| Crystal | Symmetry | System | experimental value | Functional | Remark | Result |
|---|---|---|---|---|---|---|
| SnGe3 | R3m | -1% uniaxial strain along [11-20] | - | PBE+D3 | - | D(E) averaged from about 0.2 eV below to about 0.2 eV above EF 0.058 states/eV per atom |
| B2 ScAl | - | - | - | DFT (PBE) | - | incompressibility 76 GPa |
| C2 Ge2 Pb1 Si3 | P3m1 | - | - | GFN1-xTB (tight binding) | - | D(E) averaged from about 0.2 eV below to about 0.2 eV above EF 0.232 states/eV per atom |
| As1 B1 Ga1 N1 | P-6m2 | in the GaBNP lattice | - | HSE03 | - | calculated Eg (direct) 0.291 eV |
| Ca1 Ge1 O6 Sc1 Sr1 | F-43m | - | - | DFT (PBEsol) | - | V/N 12 Å^3/atom |
| YNbO4 (yttrium niobate) | P21 | - | - | MACE-MPA-0 (machine-learned potential) | - | softest optical mode frequency at q = 0 (negative if unstable) 95.24 cm^-1 |
| ordered Si0.375Ge0.625 | Pmm2 | +0.75% (100) biaxial strain | - | DFT (r2SCAN) | - | lattice parameter along the a axis 3.935 angstrom; lattice constant b 7.951 angstrom; unit-cell edge length c 5.608 angstrom; crystal density 4.234 g/cm³; mean nearest-neighbour distance 2.405 angstrom; shortest Ge nearest-neighbour distance 2.410 angstrom |
| B1 Sc6 Si1 Sn1 | P-6 | - | - | DFT (PBEsol) | - | ΔHf -0.5 eV/atom |
| Nb1 O8 Ti1 V2 | Cmmm | ε = -1.5% along [100], all other strain components zero | - | DFT (PBE) | - | D(E) averaged from about 0.4 eV below to about 0.4 eV above EF 0.450 states/eV per atom; spin polarization near EF 91.75 %; highest spin magnetic moment among all atomic sites 1.349 μB; E(ε) − E(0) 3.908 meV atom⁻¹; uniaxial normal stress (compression negative) -7.443 GPa |
| YSc6AlN8 | C2/m | - | - | DFT (PBE) | - | crystal density 4.443 g/cm³; mean nearest-neighbour distance 2.187 angstrom; lattice parameter along the a axis 10.12 angstrom; lattice constant b 4.566 angstrom; unit-cell edge length c 8.979 angstrom; ∠(a, c) of the conventional cell 116.3 ° |
| Al1 Cu2 Ga1 Se4 | I-4 | - | - | DFT (PBEsol) | - | effective mass of electrons 0.07 m0 |
| SnGe2O6 | C222 | - | - | DFT-LDA | - | V/N 17 Å^3/atom |
| Ca3Ag3AsP2 | P-62m | P-62m order with 44% unlike pairs | - | PET-OMat-S (machine-learned potential) | - | V/N 21 Å^3/atom |
| HfZrO4 | R-3m | at 3 GPa | - | MACE-MPA-0 (machine-learned potential) | - | V/N 11 Å^3/atom |
| HfGeO4 (hafnium germanate) | Cmmm | +0.75% axial strain in the [010] direction | - | DFT (PBE) | - | E(ε) − E(0) 0.776 meV atom⁻¹; uniaxial normal stress (compression negative) 3.329 GPa |
| ordered TiS0.25Se1.75 | P3m1 | - | - | DFT-LDA | doubtful: it includes the strain energy of another functional's geometry | ΔHf -1.0 eV/atom |
| Al1 Ga1 In1 P3 | Cm | +0.8% (100) biaxial strain | - | DFT (r2SCAN) | - | longest P bond length in the first coordination shell 2.562 angstrom; strain perpendicular to the (100) plane -0.461 % |
| Ag1 Au1 Bi2 K4 | C2/m | +0.5% (100) biaxial strain | - | DFT (PBEsol) | - | V/N 35 Å^3/atom |
| ordered Hf0.5Ti0.5Se2 | P-4m2 | at p = 4 GPa | - | DFT (PBEsol) | - | (V − V0)/V0 -4.063 % |
| PtNi7Si8 | Cm | -3% uniaxial strain along [010] | - | MACE-MPA-0 (machine-learned potential) | - | E(ε) − E(0) 2.183 meV atom⁻¹; uniaxial normal stress (compression negative) -1.851 GPa |
| ordered PbS0.25Se0.75 | P4/mmm | - | - | PET-OMat-S (machine-learned potential) | without LO-TO splitting | maximum zone-center phonon frequency (no LO-TO splitting) 169 cm^-1 |
| WP | P-6m2 | - | - | rSCAN | - | ΔHf -0.5 eV/atom |
| As1 B3 Ga3 N5 | P3m1 | at p = 1 GPa | - | rev-vdW-DF2 | - | D(E) averaged from about 0.4 eV below to about 0.4 eV above EF 0.129 states/eV per atom |
| Ge1 Mg3 O4 | Cm | - | - | rev-vdW-DF2 | - | lattice parameter along the a axis 4.284 angstrom; lattice constant b 4.220 angstrom; unit-cell edge length c 9.796 angstrom; crystal density 4.005 g/cm³; mean nearest-neighbour distance 2.019 angstrom; ∠(a, c) of the conventional cell 101.2 ° |
| Hf1 Si4 Ta1 Zr2 | Pmmm | - | - | DFT (PBEsol) | - | longest Zr bond length in the first coordination shell 3.052 angstrom |
| Ge1 Si10 Sn1 | Cm | -3.6% (010) biaxial strain | - | DFT (PBE) | - | E(ε) − E(0) 33.55 meV atom⁻¹; average in-plane stress (tensile positive) -6.770 GPa |
| C2 Ge2 Si3 Ta1 | Pm | at p = 20 GPa | - | DFT (r2SCAN) | - | crystal density 7.437 g/cm³; mean nearest-neighbour distance 2.031 angstrom; first-shell ⟨d⟩ at the Ta site 2.323 angstrom |
| ordered Sc0.5Al0.5N | R-3m | +2% (0001) biaxial strain | - | DFT (PBEsol) | - | calculated Eg (direct) 1.611 eV |
| In1 N4 Ti3 | Pm-3m | - | - | DFT (PBE) | - | crystal density 6.207 g/cm³; mean nearest-neighbour distance 2.191 angstrom; lattice parameter along the a axis 4.382 angstrom; mean bond length between the Ti site and its 6 nearest neighbours 2.191 angstrom |
| Mn1 Na5 O5 | C2/c | AFM, alternating (001) planes | - | DFT (r2SCAN) | - | magnetization M 0.0 μ_B/atom |
| B1 indium nitride | - | - | InN (P63mc): volume 15.39 Å³/atom (diffraction) | revPBE | - | V/N 13 Å^3/atom |
| CaSrSn2O6 | P4/mmm | at 3 GPa | - | HSE06@PBE | - | calculated Eg (direct) 4.566 eV |